SnCdSb2 (11-20) in R3m, no. 160 (9.3 Å thick) was studied in PET-OMat-S (machine-learned potential), where its surface energy equals 0.31 J m⁻².
Zr_La (15-fold site) in LaSi in Cmcm, no. 63 (doped with 25% zirconium) was studied in DFT (PBE), where its lattice parameter a equals 4.296 angstrom, its unit-cell parameter b equals 13.59 angstrom, its unit-cell edge length c equals 6.514 angstrom, its ⟨d_NN⟩ (dopant site, 15-fold coordination) equals 3.334 angstrom and its volume change per atom equals -7.240 %.
When GaSe (P63/mmc) is measured, the volume is 24.13 Å³/atom (diffraction). GaSe in C2/m, no. 12 was studied in PET-MAD-S 1.6+D3(BJ) (machine-learned potential), where its average volume per atom equals 25.1 Å³/atom.
Within PW91, a neutral H vacancy in CsCaH3 in R-3m (under -1% of biaxial strain in the (111) plane (on the ordered crystal's own axes), 45-atom cell, from the pure elements) (remark: doubtful: it includes the strain energy of another functional's geometry) is found to have an E_form of 1.76 eV.
Within SevenNet-l3i5 (machine-learned potential), Zn2Ge2As3P in C2, no. 5 is found to have a modulus of rigidity (Hill average) of 24.28 GPa, an E_VRH of 64.87 GPa, an ω_max(Γ) of the simulation cell of 334.1 cm-1, an excess enthalpy over a mechanical mixture of I-42d ZnGeP2 and I-42d ZnGeAs2 of -4.178 meV per atom, a Hill-averaged Poisson ratio of 0.336 and a longitudinal wave speed c_L in a polycrystal of 4.497 km s⁻¹.
MoRe3O12 in P4/mmm, no. 123 was studied in DFT (PBE), where its average volume per atom equals 13.7 Å³/atom.
CrMo3N4 (11-20) in P-6m2, no. 187 (7.0 Å thick) was studied in DFT (PBE) (remark: doubtful), where its surface energy equals 2.21 J m⁻².
Within DFT (PBEsol), a (001)-oriented film of Al4Ga (slab thickness ca. 12 Å, Miller indices {311} referred to the underlying cubic lattice) is found to have a lattice parameter a of 2.859 angstrom, a unit-cell parameter b of 9.503 angstrom, a mean nearest-neighbour distance of 2.743 angstrom and a thickness between the outermost atoms of 10.68 angstrom.
Within DFT (PBE), neutral Sb_P in Ga2PSb in R3m, no. 160 (28-atom supercell) is found to have a N(E) within ~0.4 eV of E_F of 0.048 states/eV per atom.
Within DFT (PBE), Ti2HfN3 (010) in Immm, no. 71 (8.7 Å thick) is found to have a surface energy of 1.35 J m⁻².
The (100) surface of SnGeO4 in Cmmm (12.9 Å film) was studied in DFT (LDA), where its E_vac − E_VBM equals 8.29 eV.
Within r2SCAN+D3(BJ)-ATM, a sheet of 1T-TiSe2 in P-3m1 (2 layers) is found to have a N(E) within ~0.2 eV of E_F of 0.179 states/eV per atom.
The (010) surface of SnSiO4 in Cmmm (9.8 Å film) was studied in PBE+D3(BJ), where its computed E_g equals 1.15 eV.
Within vdW-DF-C09, the (100) surface of BaFe2P2O8 in P-1 (8.1 Å film) is found to have an electron affinity χ of 4.25 eV.
An atomically thin sheet of PtSnS4 in P2/m, no. 10 (thickness of 3 layers) was studied in DFT (LDA), where its E_vac − E_VBM equals 6.13 eV.
Within DFT (PBEsol), a neutral C vacancy (next to 2 Ta and 4 V) in Ta2VC3 in I4/mmm (30-atom cell, from the pure elements) is found to have an E_form of -0.20 eV.